{"compound": "LiCe2N3", "space_group": "Immm", "method": "DFT-r2SCAN", "calculated least direct gap [eV]": 1.30}
{"compound": "monoclinic LaO4Ta", "space_group": "P21/c", "method": "GW (G0W0@r2SCAN)", "calculated least direct gap [eV]": 5.61, "quasiparticle weight at valence top": 0.76, "quasiparticle weight at conduction bottom": 0.81, "calculated band gap with spin-orbit coupling [eV]": 5.45, "calculated least direct gap with spin-orbit coupling [eV]": 5.55}
{"compound": "PaPu2S6Tl3", "space_group": "C2/m", "method": "DFT-HSE06", "calculated least direct gap [eV]": 0.88}
{"compound": "Br9Cs3MgPb2", "space_group": "P-3m1", "method": "DFT-HSE06", "calculated least direct gap [eV]": 3.58, "calculated band gap with spin-orbit coupling [eV]": 2.70, "calculated least direct gap with spin-orbit coupling [eV]": 2.93}
{"compound": "C5H5N5O", "space_group": "P21/c", "method": "DFT-HSE06", "calculated least direct gap [eV]": 4.33, "calculated band gap with spin-orbit coupling [eV]": 4.33}
{"compound": "C12H15N7O2", "space_group": "P21/m", "method": "DFT-HSE06", "calculated least direct gap [eV]": 4.16, "calculated band gap with spin-orbit coupling [eV]": 4.08}
{"compound": "Fe2Na3Se4", "space_group": "Pnma", "method": "DFT-HSE06", "calculated least direct gap [eV]": 2.33}
{"compound": "Gd5As2O10Cl", "space_group": "C2/m", "method": "DFT-HSE06", "calculated least direct gap [eV]": 4.48}
{"compound": "CaCuO4Pt", "space_group": "C2/c", "method": "DFT-HSE06", "calculated least direct gap [eV]": 3.07, "calculated band gap with spin-orbit coupling [eV]": 2.80}
{"compound": "WO2Cl2", "space_group": "Pmc21", "method": "DFT-HSE06", "calculated least direct gap [eV]": 3.27, "calculated band gap with spin-orbit coupling [eV]": 3.15, "calculated least direct gap with spin-orbit coupling [eV]": 3.19, "measured": "WO2Cl2 (Cc): band gap = 2.8 eV (UV-vis diffuse reflectance)"}
{"compound": "C10H26Cl2MgN6O8", "space_group": "P-1", "method": "r2SCAN+rVV10", "calculated least direct gap [eV]": 3.76}
{"compound": "Ca2N3Nb", "space_group": "Cmce", "method": "DFT-r2SCAN", "calculated least direct gap [eV]": 2.24}
{"compound": "EuGe2Na4Te6", "space_group": "C2", "method": "DFT-HSE06", "calculated least direct gap [eV]": 1.59}
{"compound": "harmunite (CaFe2O4)", "method": "DFT-HSE06", "calculated least direct gap [eV]": 2.80, "measured": "band gap = 1.9 eV (p-type)"}
{"compound": "Ba3S5Si", "space_group": "Pnma", "method": "DFT-HSE06", "calculated least direct gap [eV]": 3.82, "calculated band gap with spin-orbit coupling [eV]": 3.80}
{"compound": "RbNaCoO3", "space_group": "C2/c", "method": "DFT-HSE06", "calculated least direct gap [eV]": 2.18}
{"compound": "BCdF10Ta", "space_group": "P21/c", "method": "DFT-r2SCAN", "calculated least direct gap [eV]": 6.74, "calculated band gap with spin-orbit coupling [eV]": 6.65}
{"compound": "Br8MnPb2Sn", "space_group": "P2/m", "method": "r2SCAN+U+rVV10", "calculated least direct gap [eV]": 2.72, "calculated band gap with spin-orbit coupling [eV]": 2.23}
{"compound": "Bi5LaO9", "space_group": "Cm", "method": "DFT-HSE06", "calculated least direct gap [eV]": 2.14, "calculated band gap with spin-orbit coupling [eV]": 2.07, "calculated least direct gap with spin-orbit coupling [eV]": 2.07}
{"compound": "C28H24N6", "space_group": "P-1", "method": "DFT-HSE06", "calculated least direct gap [eV]": 3.89, "calculated band gap with spin-orbit coupling [eV]": 3.88}
{"compound": "HSCl7", "space_group": "P-1", "method": "DFT-HSE06", "calculated least direct gap [eV]": 3.42, "calculated band gap with spin-orbit coupling [eV]": 3.38}
{"compound": "C17H14BFN2O2", "space_group": "P21", "method": "DFT-HSE06", "calculated least direct gap [eV]": 2.72, "calculated band gap with spin-orbit coupling [eV]": 2.62}
{"compound": "CdF3In", "space_group": "C2/m", "method": "DFT-HSE06", "calculated least direct gap [eV]": 2.28, "calculated band gap with spin-orbit coupling [eV]": 1.48}
{"compound": "Bi2CdO6", "space_group": "P321", "method": "DFT-HSE06", "calculated least direct gap [eV]": 0.96, "calculated band gap with spin-orbit coupling [eV]": 0.93, "calculated least direct gap with spin-orbit coupling [eV]": 0.99}